{"compound": "chalcopyrite As₂SnZn", "space_group": "I-42d", "method": "HSE06+D3", "calculated band gap [eV]": 0.91, "lab value": "band gap = 0.7 eV (polycrystal, thermal gap from Arrhenius slope of high-temperature conductivity)"}
{"compound": "MgGa2Se4", "space_group": "I-4", "method": "r2SCAN", "optical dielectric constant calculated with r2SCAN": 6.03}
{"compound": "Ba₂O₇P₂", "space_group": "C2/c", "method": "r2SCAN", "optical dielectric constant calculated with r2SCAN": 2.78}
{"compound": "lithium-doped Cu₂O with a dopant concentration of 10^18 cm⁻³, annealed at 400 °C after growth at 1100 °C, an anion share of 0 and a hydrogen partial pressure of 10^−2 bar", "method": "VASP (PBEsol)", "remark": "hydrogen from H2 or its compound with the anion, whichever gives it the lower chemical potential", "EA − EV [eV]": 0.145, "log₁₀ of the solubility C_sol in cm⁻³": 21.45}